DFT results

According to DFT-PBE, HfSe2 (space group No. 14) (biaxially strained by +1% in the (100) plane) has a longest Hf bond length in the first coordination shell of 2.846 Å and a strain perpendicular to the (100) plane of -0.623 %.
At the PET-MAD-S 1.6 (machine-learned potential) level, rutile TiO2 (space group No. 136) (-0.75% [001] uniaxial strain) shows a cell volume per atom of 10.4 Å^3/atom. When unstrained TiO2 (P42/mnm) is measured, the volume is 10.41 Å³/atom (diffraction).
According to SevenNet-0 (machine-learned potential), IrNiGeSi (space group Pm) (remark: doubtful: it relaxed to a cell whose proportions differ from the given one's by over 8%; without LO-TO splitting) has a highest-frequency Γ mode without LO–TO splitting of 365 cm^-1.
At the DFT-r2SCAN level, Sn2CdTlBa4 (space group No. 166) shows a cell volume per atom of 38.2 Å^3/atom.
At the DFT-r2SCAN level, ZrGeSb (space group No. 129) (shear strain of +4.5% between the [100] and [001] directions) shows a DOS near E_F (about ±0.2 eV) of 0.322 states/eV per atom.
According to DFT-PBEsol, B5NP4 (space group No. 8) has a m_e* of 0.37 m₀.
According to BLYP, Al4P3As (space group No. 160) (shear strain of +2.25% between the [1-100] and [0001] directions) has a m_e* of 0.36 m₀.
At the DFT-PBEsol level, Pb2TiMnO6 (space group Fm-3m) (remark: not the ground state) shows a crystallographic density D_x of 8.844 g cm⁻³, a mean nearest-neighbour distance of 2.071 Å, a lattice parameter a of 7.723 Å and an average nearest-neighbor distance at the 12-coordinate Pb site of 2.731 Å.
According to DFT-PBE, CdSnSTe (space group No. 160) has a heat of formation of -0.34 eV/atom.
According to HSE06@PBE, Sn2HfPb3O9 (space group No. 123) has a calculated lowest direct band-gap energy E_dir of 3.736 eV.
At the DFT-PBE level, AuHg3 (space group Pm-3m) shows a cell volume per atom of 22.6 Å^3/atom.
At the DFT-r2SCAN level, Cd2Hg2S3Se (space group No. 156) (biaxially strained by -1% in the (11-20) plane) shows an E_strained − E_unstrained of 1.311 meV/atom and an average in-plane stress (tensile positive) of -0.707 GPa.
According to DFT-PBEsol, Ni4PtCoFe4 (space group No. 6) ((001) in-plane biaxial strain of +4.5%, no out-of-plane cell relaxation) has a DOS near E_F (about ±0.2 eV) of 0.964 states/eV per atom, a spin polarization ratio near the Fermi energy of -62.05 % and a largest single-site spin moment (m_max) of 2.909 μB.
At the rev-vdW-DF2 level, AgCuAl2 (space group P2/m) (-2.4% biaxial strain in the (001) plane) shows a DOS at E_F of 0.315 states/eV per atom, an average Fermi velocity of 9.256 10⁵ m/s, an E_strained − E_unstrained of 6.292 meV/atom and an average in-plane stress (tensile positive) of -2.223 GPa.
At the DFT-PBE level, Zn3SrO4 (space group No. 166) shows a m_e* of 0.23 m₀.
According to DFT-PBEsol, FeTiO3 (space group No. 161) ((0001) in-plane biaxial strain of +2.25%, no out-of-plane cell relaxation) has a mean nearest-neighbour distance of 1.941 Å, a minimum first-shell distance around Fe of 2.063 Å and a longest Fe bond length in the first coordination shell of 2.151 Å.
According to DFT-PBE, Ga3InO6 (space group No. 8) (biaxially strained by -1% in the (010) plane) has a lattice parameter a of 12.67 Å, a b of 3.194 Å, a c of 5.944 Å, a crystallographic density D_x of 5.950 g cm⁻³, a mean nearest-neighbour distance of 1.901 Å and a minimum first-shell distance around Ga of 1.836 Å.
According to B3LYP, beta-Ge3N4 (+2.25% strain along [1-100], no Poisson relaxation) has a calculated lowest direct band-gap energy E_dir of 3.725 eV.
According to PW91, rock-salt YAs (space group No. 225) has a DOS near E_F (about ±0.2 eV) of 0.113 states/eV per atom.
According to PBE+U, VY2MgO6 (space group No. 14) has a total magnetic moment per atom of 0.10 Bohr magnetons per atom.
According to DFT-PBEsol, BC8 Si (remark: doubtful) has a Voigt–Reuss–Hill shear modulus of 60.86 GPa, an aggregate Young's modulus Y (VRH) of 149.5 GPa, a ν_H of 0.229, a Vickers hardness (empirical model) of 9.189 GPa, a longitudinal wave velocity of the polycrystalline aggregate of 8.165 km/s and a polycrystalline transverse sound velocity of 4.844 km/s. Experiment gives Si (Fd-3m) a Young's modulus of 165 GPa (single crystal, whisker), a Vickers hardness of 12 GPa, a longitudinal speed of sound of 8.43 km/s (approximate, anisotropic) and a transverse speed of sound of 5420 m/s (average value). Experiment gives Si (cubic, Fd-3m) a Poisson's ratio of 0.28. Experiment gives Si (diamond, Fd-3m) a shear modulus of 67 GPa (298 K, in the (111) plane).
At the PW91 level, a sheet of MoS2 (+3% uniaxial strain along a shortest lattice vector, other dimensions held) shows an E_strained − E_unstrained of 9.997 meV/atom and a 2D uniaxial stress σ (positive in tension) of 3.480 N/m.
At the PET-OMat-S (machine-learned potential) level, PdFe3Na3O8 (space group No. 166) (remark: not the ground state) shows a B_0 of 93 GPa.
At the DFT-PBE level, face-centered cubic Ir shows a cell volume per atom of 14.5 Å^3/atom. Measurements on it find a volume of 14.15 Å³/atom (diffraction).
At the vdW-DF-cx level, MoWS2Se2 (space group No. 6) ((001) in-plane biaxial strain of +3%, no out-of-plane cell relaxation) shows a direction-averaged hole mass m_h (harmonic mean) of 0.672 m₀.
According to GFN1-xTB (tight binding), SnSi7 (space group No. 38) (biaxially strained by +1% in the (001) plane) (remark: without LO-TO splitting) has a highest-frequency Γ mode without LO–TO splitting of 452 cm^-1.
At the WC level, HfSiC2 (space group P3m1) shows a m_e* of 0.69 m₀.
According to PET-MAD-S 1.6 (machine-learned potential), rock-salt ZrC (space group Fm-3m) (at 20 GPa) (remark: without LO-TO splitting) has a highest-frequency Γ mode without LO–TO splitting of 458 cm^-1. As measured, ZrC (Fm-3m) at ambient pressure has a zone-centre TO phonon of 13 THz (zone-centre optical mode, TO and LO not distinguished).
According to PET-OMat-S (machine-learned potential), Nb5C6 (space group No. 193) has a heat of formation of -0.10 eV/atom.
At the DFT-PBEsol level, RhNb3 (space group No. 223) (biaxially strained by +1.6% in the (001) plane) shows a cell volume per atom of 17.0 Å^3/atom. When unstrained RhNb3 (Pm-3n) is measured, the volume is 16.73 Å³/atom (diffraction).
According to SevenNet-0 (machine-learned potential), Ge3Si5 (space group No. 25) (biaxially strained by +3% in the (001) plane) has an E_strained − E_unstrained of 14.29 meV/atom and an average in-plane stress (tensile positive) of 3.481 GPa.
At the DFT-HSE06 level, Ti2HfPb3O9 (space group No. 25) shows a calculated lowest direct band-gap energy E_dir of 3.580 eV.